First-principles data

compound & symmetry & system & observed & method & result \\
\hline
monoclinic Bi$_4$PO$_4$Br & C2/m & - & - & PBEsol & calculated smallest direct gap 0.212 eV \\
tetragonal YScGe & I4/mmm & - & - & LDA & volume 22 Å³/atom \\
orthorhombic Tl$_4$AgScH$_8$ & Cmmm & - & - & PET-MAD-S 1.6 (machine-learned potential) & energy of formation 0.3 eV/atom \\
rhombohedral Li$_2$HfMoO$_6$ & R3 & +1.6% biaxial strain in the (0001) plane & - & PBEsol & strain normal to the (0001) plane -0.286 % \\
high-temperature clinoenstatite (MgSiO$_3$) & - & -0.5% biaxial strain in the (010) plane & unstrained MgSiO3 (Pbca): volume = 10.40 Å³/atom (diffraction) & rigid-ion Morse (force field) & volume 11 Å³/atom \\
cubic Ba$_2$ZrPbO$_6$ & Fm$\bar{3}$m & -0.75% biaxial strain in the (111) plane & - & PBE & mean electron mass 0.36 m_e \\
trigonal MgCd$_3$Zn$_2$S$_6$ & P3m1 & -2% biaxial strain in the (0001) plane & - & PBE & calculated smallest direct gap 1.420 eV \\
monoclinic Zn$_2$Al$_5$ & C2/m & -1.5% biaxial strain in the (001) plane & - & r²SCAN & density of states within about 0.2 eV of the Fermi level 0.352 states/eV per atom; mean in-plane stress, positive in tension -1.865 GPa \\
rhombohedral FeCo$_6$ & R$\bar{3}$m & -0.75% biaxial strain in the (0001) plane & - & PBEsol & net moment 1.7 μB/atom \\
In2GaAlN4 & P3m1 & P3m1 order with 10% unlike pairs & - & GFN1-xTB (tight binding) & volume 15 Å³/atom \\
rock-salt GaN & Fm-3m & -4.5% biaxial strain in the (001) plane & - & GFN1-xTB (tight binding) & energy relative to the unstrained cell 37.29 meV/atom; mean in-plane stress, positive in tension -13.24 GPa \\
BaCaO2 & P-6m2 & - & - & PBEsol & volume 17 Å³/atom \\